Simulation summary

Au3SbSe4 [P-1] | r²SCAN+rVV10 | mean atomic volume: 24.5 A^3/atom
Cu3NiO6 [P21] | r²SCAN+U | maximum atomic magnetic moment μ$_{max}$: 1.06 Bohr magnetons | magnetisation μ$_{0M}$: 0.12 T | spin polarization ratio at the Fermi energy (absolute value): 100 %
NbNi$_{3}$P$_{3}$ [Pmmn] | r²SCAN+rVV10 | crystallographic density D$_{x}$: 6.45 g/cm^3 | formation energy with respect to competing phases: 125 meV atom⁻¹ | cohesive energy: 5.17 eV per atom | density of states at the Fermi energy: 0.39 per eV per atom
NH$_{4}$CrCl$_{3}$ [Cc] | a study of an altermagnet's splitting in HSE06 (with r²SCAN+rVV10's k-mesh correction) (remark: from a coarse k-mesh) | HSE06 mean altermagnetic band splitting: 0.053 eV
Mn$_{3}$Fe [Immm] | DFT-r2SCAN | maximum atomic magnetic moment μ$_{max}$: 3.30 Bohr magnetons | magnetisation μ$_{0M}$: 0.00 T | spin polarization ratio at the Fermi energy (absolute value): 0.00 %
HgCo4Te4 [I4/mmm] | r²SCAN+rVV10 | bulk modulus K: 28 GPa
CuRuO$_{5}$ [P$\bar{1}$] | r²SCAN+rVV10 | formation energy from the elements: -0.77 eV per atom
Co$_{2}$RuSb$_{4}$ [P2$_{1}$/c] | r²SCAN+rVV10 | net magnetization: 0.00 Bohr magnetons per atom
MgFeGa [C2/m] | DFT-r2SCAN | mean atomic volume: 15.4 A^3/atom
Sr$_{2}$NiO$_{3}$ [Immm] | r²SCAN+U | mean atomic volume: 14.1 A^3/atom
BAsO3 [P-1] | r²SCAN+rVV10 | computed direct gap E$_{g}$^dir: 5.02 eV
O1-cobalt(IV) oxide [P$\bar{3}$m1] | r²SCAN+U | bulk modulus K: 58 GPa
LaCuZrN2 [P21/m] | DFT-r2SCAN | crystallographic density D$_{x}$: 7.52 g/cm^3 | formation energy with respect to competing phases: 55 meV atom⁻¹ | cohesive energy: 5.97 eV per atom | density of states at the Fermi energy: 0.26 per eV per atom
Ac$_{5}$Rh$_{2}$ [C2/c], (310) surface plane | DFT-r2SCAN | surface energy per unit area: 0.74 J/m²
copper aluminium ditelluride (CuAlTe$_{2}$) [I$\bar{4}$2d], light: 520, lifetime: 1, gap: HSE06, bands: semilocal | a photovoltaic cell's simulation (drift-diffusion, with HSE06's gap and AMSET on r²SCAN's bands) | PCE under a 520 nm laser: 57.9 % | open-circuit voltage under 520 nm laser illumination: 1.61 V | short-circuit current per unit incident power under 520 nm laser illumination: 413 mA/W | J–V curve fill factor at a laser wavelength of 520 nm: 87 %
Ba$_{3}$Ti$_{3}$O$_{6}$(BO$_{3}$)$_{2}$ [P31m], no spin | r²SCAN+rVV10 | mean atomic volume: 12.7 A^3/atom [lab value: Ba3Ti3O6(BO3)2 (P-62m): volume 13.03 Å³/atom (diffraction)]